Computed values

Hf₂TaS₃Se₃ (space group P3m1, #156) by PBE+D3(BJ) => V/N 21.8 Å3/atom
MnFeNi₆ (space group P4/mmm, #123), -0.8% isotropic strain within the (001) plane by DFT (LDA) => unit cell dimension a 3.426 Å, unit-cell edge length c 13.96 Å, density 9.389 g/cm^3, mean nearest-neighbor separation 2.422 Å, distance from iron to the closest atom in its first coordination shell 2.422 Å, maximum first-shell Fe–neighbour separation r_max 2.445 Å
RuPtAgAl (space group P4₂/mmc, #131) by PET-OMat-S (machine-learned potential) => ΔE vs. F-43m order 0.947 meV atom⁻¹
ordered Sb₂S₁.₅Te₁.₅ (space group Immm, #71), external pressure of 2 GPa by DFT-PBEsol => density of states within about 0.2 eV of the Fermi energy 0.604 states/eV per atom
ordered Ge₀.₁₂₅Si₀.₈₇₅ (space group Amm2, #38), -0.5% axial strain in the [001] direction by Tersoff (force field) (remark: without LO-TO splitting) => ω_max(Γ) 528 1/cm
PbFe₂HfO₆ (space group R3, #146) by DFT-PBE => formation energy per atom -1.84 eV per atom
TiPtS₄ (space group P-3m1, #164) by optB88-vdW => formation energy per atom -1.05 eV per atom
GeSiO4 (space group P21) by DFT (r2SCAN) (remark: doubtful: it includes the strain energy of another functional's geometry) => formation energy per atom -2.38 eV per atom
MnCoGa₂ (space group I4/mmm, #139), -1.5% axial strain in the [001] direction by DFT-PBEsol => density of states within about 0.4 eV of the Fermi energy 0.685 states/eV per atom, largest atomic spin magnetic moment 2.518 Bohr magnetons, E_strained − E_unstrained 0.752 meV atom⁻¹, stress along the uniaxial loading direction (positive for tension) -1.046 GPa
LaLuAl2O6 (space group P-3m1) by DFT (r2SCAN) => V/N 12.4 Å3/atom
ordered Mg₀.₂Cd₀.₈Se (space group I-4m2, #119), +1% axial strain in the [110] direction by DFT-PBEsol => unit cell dimension a 4.307 Å, unit-cell edge length c 30.03 Å, density 5.182 g/cm^3, mean nearest-neighbor separation 2.618 Å, distance from cadmium to the closest atom in its first coordination shell 2.637 Å, maximum first-shell Cd–neighbour separation r_max 2.640 Å
Y₂MnIrPb₂ (space group P-4m2, #115) by DFT-PBE (remark: doubtful: it includes the strain energy of another functional's geometry) => formation energy per atom -0.27 eV per atom
MgHfO3 (space group C2/m) by SevenNet-0 (machine-learned potential) => bulk modulus B 102 GPa
VSnS₄ (space group C2/m, #12), +1.6% axial strain in the [001] direction by DFT (LDA) => density of states within about 0.2 eV of the Fermi energy 0.570 states/eV per atom, largest atomic spin magnetic moment 0.000 Bohr magnetons, spin polarization ratio near the Fermi energy 23.31 %, E_strained − E_unstrained 2.004 meV atom⁻¹, stress along the uniaxial loading direction (positive for tension) 2.054 GPa
Ta₈C₅ (space group R-3m, #166) by DFT (r2SCAN) => calculated E_g 0.00 eV
TiAs (space group P6₃/mmc, #194), initial space group P63/mmc by DFT (LDA) => V/N 16.4 Å3/atom
ordered Mg₀.₅Zn₀.₅Te (space group Cm, #8) by DFT-PBEsol => V/N 30.5 Å3/atom
NbWTi2O8 (space group Immm), +4.5% uniaxial strain along [100] by CHGNet 0.3.0 (machine-learned potential) => V/N 11.6 Å3/atom
hexagonal La₂O₂S, sheared by +4.5% between the [11-20] and [1-100] axes by HSE06@PBE => calculated E_g 4.34 eV
ScGe₂SbS₅ (space group P3m1, #156) by hybrid DFT (HSE06) => calculated direct band gap 1.095 eV
cubic BaTiO₃, -1.2% isotropic strain within the (111) plane by rSCAN => V/N 12.6 Å3/atom [measured: unstrained BaTiO3 (Pm-3m): volume = 13.61 Å³/atom (diffraction)]
Cr₂In (space group I4/mmm, #139), sheared by +5.4% between the [100] and [001] axes by DFT (r2SCAN) => mean nearest-neighbor separation 2.466 Å, distance from chromium to the closest atom in its first coordination shell 2.312 Å, maximum first-shell Cr–neighbour separation r_max 2.446 Å
GeZrTiO₆ (space group P3m1, #156), in the HfZrTiO₆ lattice by DFT-PBEsol => calculated E_g 1.47 eV
Li₂FeO₃ (space group C2/m, #12) by vdW-DF => density of states within about 0.4 eV of the Fermi energy 0.420 states/eV per atom, largest atomic spin magnetic moment 1.697 Bohr magnetons